{"formula": "AlB2-type BaGa2", "sg": "P6/mmm", "xc": "r2SCAN", "volume per atom [Å3/atom]": 29}
{"formula": "cuprite dicopper oxide", "observed": "band gap 2.2 eV (cuprite)", "xc": "HSE06", "theoretical bandgap energy [eV]": 2.0}
{"formula": "SrCaI3", "sg": "Cmc21", "xc": "HSE06", "theoretical smallest direct band-gap energy E_g,dir [eV]": 1.25}
{"formula": "Y2HgGe2", "sg": "P4/mbm", "xc": "r2SCAN", "volumetric mass density [g/cm^3]": 7.75, "cohesive energy E_c [eV per atom]": 4.07, "DOS at E_F [per eV per atom]": 0.363}
{"formula": "CsMnO2", "sg": "I-42d", "xc": "r²SCAN+U", "volumetric mass density [g/cm^3]": 4.83, "energy above the lowest-energy combination of other phases [meV/atom]": 120, "DOS at E_F [per eV per atom]": 0.32}
{"formula": "HfVO3(AsO4)", "sg": "R3", "xc": "r2SCAN", "volume per atom [Å3/atom]": 18}
{"formula": "LaBi2NiReO9", "sg": "P21", "xc": "r²SCAN+U", "volume per atom [Å3/atom]": 14}
{"formula": "CsRbNaAs7", "sg": "P1", "xc": "r2SCAN", "volumetric mass density [g/cm^3]": 3.55, "energy above the lowest-energy combination of other phases [meV/atom]": 57, "cohesive energy E_c [eV per atom]": 2.65}
{"formula": "KLaMo2O8", "sg": "I-4", "xc": "r2SCAN", "formation energy per atom [eV per atom]": -2.6}
{"formula": "HfAuGa", "sg": "P-6m2", "xc": "PBE", "modulus of elasticity in shear [GPa]": 62, "Young's modulus of elasticity [GPa]": 161}
{"formula": "CaLa2HfO6", "sg": "R3", "xc": "HSE06", "theoretical smallest direct band-gap energy E_g,dir [eV]": 6.23, "volumetric mass density [g/cm^3]": 6.60, "energy above the lowest-energy combination of other phases [meV/atom]": 27}
{"formula": "Zr2FeAl3", "sg": "R-3m", "xc": "r2SCAN", "formation energy per atom [eV per atom]": -0.5}
{"formula": "Rb4Fe3Cl12", "sg": "I4/mmm", "xc": "HSE06", "formation energy per atom [eV per atom]": -1.6}
{"formula": "Li2TiO3", "sg": "C2/c", "xc": "r2SCAN", "r2SCAN high-frequency relative permittivity": 4.81}
{"formula": "Li8Sr", "sg": "P4/nnc", "xc": "r2SCAN", "magnetic moment per atom [μ_B/atom]": 0.0}
{"formula": "half-Heusler HfIrSb", "xc": "r2SCAN", "formation energy per atom [eV per atom]": -1.1}
{"formula": "Ba2TaO3N", "sg": "I4mm", "xc": "r²SCAN+rVV10", "formation energy per atom [eV per atom]": -2.7}
{"formula": "calcite-type scandium orthoborate", "observed": "volume 9.93 Å³/atom (diffraction)", "xc": "PBEsol, at 300 K with vibrations", "vibrationally corrected PBEsol equilibrium volume at 300 K [Å3/atom]": 10.03}
{"formula": "Gd3CuO6", "sg": "P-1", "xc": "r2SCAN", "remark": "the magnetic order is undecided", "magnetic moment per atom [μ_B/atom]": 0.0}
{"formula": "ordered Hf0.5Ti0.5IrSn", "sg": "P-6", "xc": "r2SCAN", "formation energy per atom [eV per atom]": -0.7}
{"formula": "ordered Ga0.25Al0.75P", "sg": "P2_1", "xc": "r²SCANh", "formation energy per atom [eV per atom]": -0.7}
{"formula": "L12 NiPt3", "sg": "Pm-3m", "case": "double counting: fixed, kelvin: 600", "xc": "PBEsol+DMFT at 600 K with a fixed double counting", "smaller of the magnetic-ion shares of the valence and conduction band edge states in DMFT, taken as 0 when no gap exists or a wide band sets it [%]": 0.0}
{"formula": "ReCoOs", "sg": "Ama2", "xc": "r2SCAN", "volume per atom [Å3/atom]": 13}
{"formula": "U2B3C2", "sg": "Cmmm", "xc": "r2SCAN", "site magnetic moment (max.) [Bohr magnetons]": 1.70, "saturation magnetic polarisation J_s [T]": 0.00, "modulus of the electron spin polarization P(E_F) [%]": 0.0, "ferromagnetic stabilization energy relative to the lowest competing magnetic order [meV per magnetic atom]": -100}